First-principles data

* Cu3S4 (P-3m1): DFT-r2SCAN formation energy per atom -0.19 eV/atom
* MoCaO3F2 (Cc): DFT-r2SCAN formation energy per atom -2.95 eV/atom
* Ta6GaSn (Pm-3): DFT-r2SCAN total magnetic moment per atom 0.00 μB/atom
* orthorhombic calcium hafnium oxide: DFT-r2SCAN formation energy per atom -3.65 eV/atom; vs experimental value: formation enthalpy -433 kcal/mol (298 K)
* LaNbO4 (lanthanum orthoniobate) (P2_1/c): DFT-HSE06 calculated minimum direct energy gap 4.88 eV; vs experimental value: LaNbO4 (monoclinic fergusonite, C2/c): band gap 4.35 eV (powder, UV-vis diffuse reflectance)
* TcZrSb (I4/mmm): DFT-r2SCAN logarithmic moment ω_log of the Eliashberg spectral function at the r2SCAN level 16.8 meV, clean-limit London penetration depth 69 nm, intrinsic coherence length ξ0 from r²SCAN 87 nm, spread of SC gap Δ(k) over the FS, r2SCAN 51 %, r2SCAN product λ⟨ω²⟩ of EPC constant and mean square phonon frequency 226 meV²
* NaBiTi2O6 (BNT) (Pmc2_1): at 0 K, r2SCAN maximum rij^S 32.57 pm/V, n³r^S in the optimum orientation 450.6 pm/V, largest clamped electro-optic figure of merit n³r/ε with ε along the field 9.26 pm/V
* YB3O6 (P63/m): DFT-r2SCAN mass per unit volume 2.35 g/cm3, decomposition energy ΔEd (compound minus competing phases) 92 meV/atom, cohesive energy (E_coh) 6.85 eV/atom